* Ba2GaSi3 in Pmm2: DFT-PBEsol theoretical band gap 0.00 eV
* SrMn2Bi2 in P-3m1: SevenNet-0 (machine-learned potential) (remark: not the ground state; without LO-TO splitting) highest zone-center phonon 145 cm-1
* zinc-blende AlP in F-43m, -1.6% biaxial strain in the (111) plane: DFT-r2SCAN theoretical smallest direct gap 3.970 eV [lab value: unstrained AlP (zincblende, F-43m): smallest direct gap = 3.62 eV (298 K)]
* AgCuAl2 in P63mc, on the lattice of IrCuAl2: DFT-HSE06 theoretical band gap 0.00 eV
* Be2Zn2TeSe3 in Pm: DFT-r2SCAN lowest optical phonon at the zone centre (negative if imaginary) 55.85 cm⁻¹, mean electronic relative permittivity 6.348, long-wavelength refractive index (mean over directions) 2.519
* MgNb2Ni3 in P4/mmm: DFT (LDA) (remark: doubtful: it includes the strain energy of another functional's geometry) formation energy -0.16 eV/atom
* K2Mg2PSb in P4mm: MGGAC (remark: doubtful) hole mass (harmonic mean over directions) 0.674 m_e
* HfTa3CN3 in Amm2: DFT-HSE06 density of states within about 0.2 eV of the Fermi level 0.227 states/eV per atom
* La2AlSn in Amm2: DFT-HSE06 volume 30.9 Å³/atom
* Pd5Hf in Cmmm: r2SCAN+rVV10 density of states within about 0.2 eV of the Fermi level 0.363 states/eV per atom
* Sc9HfZr2 in Immm: r2SCAN+SOC volume 24.0 Å³/atom
* Cs2LiRhF6 in P-3m1: DFT-PBEsol (remark: without LO-TO splitting) highest zone-center phonon 544 cm-1
* CuAlO2 in Pna21: DFT-r2SCAN (remark: doubtful) static dielectric constant 9.5 [lab value: CuAlO2 (R-3m): static permittivity = 5.5 (single crystal, along c, polarized infrared reflectance)]
* BGa3Al4N8 in P3m1: DD-PBE0 theoretical band gap 4.81 eV
* TaW4 in I4/m: DFT-PBEsol lowest optical phonon at the zone centre (negative if imaginary) 148.8 cm⁻¹
* RuIn3 in P42/mnm: DFT-r2SCAN theoretical band gap 0.39 eV